Simulation summary

DFT (PBEsol) gives CrS$_{2}$ (No. 58) a volume of 13.7 Å³/atom.

DFT (PBEsol) predicts that AuIn (No. 221) has a volume of 20.1 Å³/atom.

DFT (PBEsol) gives HfSiC2 (P3m1) a volume of 13.0 Å³/atom.

DFT (PBEsol) predicts that SiMo4Ge7 (Pm) (+3% biaxial strain in the (001) plane) has a volume of 16.0 Å³/atom.

PET-MAD-S 1.6 (machine-learned potential) predicts that AgCu$_{2}$Sn (No. 166) (pressure: 3 GPa) has a volume of 15.3 Å³/atom.

DFT (PBE) gives Hg2ZnTe3 (C2) (-2% biaxial strain in the (100) plane) a volume of 31.1 Å³/atom.

MACE-MPA-0 (machine-learned potential) predicts that HfNb$_{3}$O$_{4}$S$_{4}$ (No. 65) has a volume of 16.2 Å³/atom.

revPBE+D3(BJ) predicts that ordered CdSe$_{0.5}$Te$_{0.5}$ (No. 166) has a volume of 24.5 Å³/atom.

PET-MAD-S 1.6 (machine-learned potential) predicts that ordered Ga$_{0.25}$In$_{0.75}$As (No. 160) has a volume of 27.0 Å³/atom.

DFT (PBE) gives MnPt$_{4}$ (No. 139) a volume of 15.3 Å³/atom.

MACE-MPA-0 (machine-learned potential) gives CoGe$_{2}$RhV$_{2}$ (No. 31) a volume of 13.7 Å³/atom.

Experimentally, unstrained O3Pr2 (P321) has a volume of 15.40 Å³/atom (diffraction). SevenNet-0 (machine-learned potential) predicts that O$_{3}$Pr$_{2}$ (No. 164) (uniaxial strain ε = -1% along [0001]) has a volume of 16.1 Å³/atom.

DFT (r2SCAN) gives ordered Sn$_{0.5}$Si$_{0.125}$Ge$_{0.375}$ (No. 156) (-1.5% (0001) biaxial strain) a volume of 27.7 Å³/atom.

DFT (r2SCAN) gives C$_{3}$Mo$_{2}$W (No. 187) (pressure: 9 GPa) a volume of 10.1 Å³/atom.

PET-MAD-S 1.6+D3(BJ) (machine-learned potential) predicts that Al$_{2}$As$_{3}$In (No. 119) has a volume of 24.3 Å³/atom.

rev-vdW-DF2 gives AgCoTe$_{4}$ (No. 10) (+0.75% (001) biaxial strain) a volume of 25.1 Å³/atom.

DFT (r2SCAN) gives ordered ZnGa$_{0.5}$In$_{1.5}$O$_{4}$ (No. 166) (-1.2% (0001) biaxial strain) a volume of 12.0 Å³/atom.

Experimentally, LiAsO3 (R-3) has a volume of 9.48 Å³/atom (diffraction). DFT (r2SCAN) gives ilmenite-type LiAsO3 (R-3) a volume of 9.6 Å³/atom.

DFT (r2SCAN) predicts that CoMgO$_{2}$ (No. 166) has a volume of 9.4 Å³/atom.

DFT-LDA gives Al2PSb (R3m) (+1% biaxial strain in the (0001) plane) a volume of 24.3 Å³/atom.

PET-OMat-S (machine-learned potential) gives Sn$_{3}$Y (No. 225) (pressure: 2 GPa) a volume of 27.0 Å³/atom.

DFT (PBE) predicts that C$_{3}$Sn (No. 115) (uniaxial strain ε = +0.8% along [001]) has a volume of 10.4 Å³/atom.

DFT (PBE) predicts that MoN$_{2}$O$_{2}$Re (No. 7) (pressure: 2 GPa) has a volume of 10.1 Å³/atom.

Experiment gives unstrained O3PbTi (P4mm) a volume of 12.63 Å³/atom (diffraction). DFT (PBE) gives tetragonal O$_{3}$PbTi (No. 99) (+1% (001) biaxial strain) a volume of 14.0 Å³/atom.